With DFT (r2SCAN), we obtain for a neutral Sn-on-Zn antisite (site 2 of 2) in Ag6Zn6Sn (space group C2/m) (26-atom cell) an avg. 1NN radial relaxation around the defect (+ outward, − inward) of 0.095 Å and a largest atomic shift in the host crystal of 0.131 Å. With DFT-PBEsol, we obtain for Fe2CoPt2Ni (space group P4mm, no. 99) a N(E) within ~0.2 eV of EF of 1.008 states/eV per atom, a spin polarization near the Fermi level of -64.06 %, a Voigt–Reuss–Hill shear modulus of 110.2 GPa, a VRH Young's modulus of 285.0 GPa, a single-crystal elastic constant C11 of 440.9 GPa and a single-crystal elastic constant C12 of 93.75 GPa. With optB88-vdW, we obtain for Sc substituting for Bi (6-fold site) in laitakarite (Bi4Se3) (space group R-3m) (1 in 16) (remark: doubtful: it includes the strain energy of another functional's geometry) a substitution energy of -2.92 eV. With DFT-PBEsol, we obtain for a (110) film of Ru2AuAl3 (about 11 Å thick (on the ordered crystal's own axes), with Mg for the outermost Al) a work function of 4.22 eV. Calculations on Co substituting for Ti (CoTi) in titanium(IV) oxide-II (space group Pbcn, no. 60) (6.25% Co doping) with HSE12 (remark: doubtful) yield a theoretical max. energy gap near EF of 2.129 eV. When TiO2 (Pbcn) is measured, the optical gap is 3.18 eV (nanostructure, roughly, taken as an indirect gap, at an unstated temperature, by EELS and diffuse reflectance, on a nanocrystalline powder). Calculations on B substituting for Si (next to 1 Ge and 3 Si) in Ge2Si3 (space group I41) (1 in 24) with DFT (r2SCAN) yield a substitution energy of 0.81 eV. With N12, we obtain for neutral Cs on the Rb site (CsRb) (next to 4 As, 2 Cs, 4 Cu and 4 Rb) in ordered Cs0.5Rb1.5CuAs (space group Pm, no. 6) (pure-element reservoirs, 32-atom supercell) (remark: doubtful: it includes the strain energy of another functional's geometry) a formation enthalpy of -0.04 eV. With sX-LDA, we obtain for the (001) surface of CsInBr2 (space group C2/c) (10.0 Å film) a theoretical band gap of 2.56 eV.